Computed values

LDA run on coloradoite (mercury telluride) finished: longitudinal acoustic velocity (polycrystalline average) = 2.880 km/s, S-wave velocity of the polycrystalline material = 1.366 km/s, Debye temperature Θ_D from the average sound velocity = 141.8 K [measured: longitudinal speed of sound = 2.76 km/s (298 K), Debye temperature = 142 K (sphalerite, 0 K)]
r2SCAN run on HfSTe (space group F4̄3m) finished: longitudinal acoustic velocity (polycrystalline average) = 3.259 km/s, S-wave velocity of the polycrystalline material = 1.850 km/s, Debye temperature Θ_D from the average sound velocity = 201.0 K
PET-OMat-S (machine-learned potential) run on Nb₁₅In (space group Pm3̄m) finished: longitudinal acoustic velocity (polycrystalline average) = 4.678 km/s, S-wave velocity of the polycrystalline material = 1.500 km/s, Debye temperature Θ_D from the average sound velocity = 192.1 K
LDA run on cubic cesium tin chloride finished: longitudinal acoustic velocity (polycrystalline average) = 3.553 km/s, S-wave velocity of the polycrystalline material = 1.783 km/s, Debye temperature Θ_D from the average sound velocity = 186.8 K
EAM (force field) run on C15 TaCo₂ (space group Fd3̄m) finished: longitudinal acoustic velocity (polycrystalline average) = 4.741 km/s, S-wave velocity of the polycrystalline material = 2.356 km/s, Debye temperature Θ_D from the average sound velocity = 334.6 K
PBEsol run on Mn₂GeAl (space group P4/mmm) finished: longitudinal acoustic velocity (polycrystalline average) = 6.092 km/s, S-wave velocity of the polycrystalline material = 2.966 km/s, Debye temperature Θ_D from the average sound velocity = 431.8 K
r2SCAN run on PdTe₂ (palladium ditelluride) (space group Pa3̄) finished: longitudinal acoustic velocity (polycrystalline average) = 3.640 km/s, S-wave velocity of the polycrystalline material = 1.679 km/s, Debye temperature Θ_D from the average sound velocity = 193.4 K [measured: PdTe2 (trigonal CdI2 type, P-3m1): Debye temperature = 202 K (single crystal, calorimetric, thermal relaxation calorimetry)]
GFN1-xTB (tight binding) run on GeSi4C5 (space group Cm) finished: longitudinal acoustic velocity (polycrystalline average) = 10.24 km/s, S-wave velocity of the polycrystalline material = 6.089 km/s, Debye temperature Θ_D from the average sound velocity = 890.2 K